How well do first-principles methods describe C21H21NO (P1)?

### Volume
| source | value | notes |
|---|---|---|
| r²SCAN+rVV10 | 8.82 Å³/atom | calculated |
| measured | 9.64 Å³/atom | 293 K, diffraction |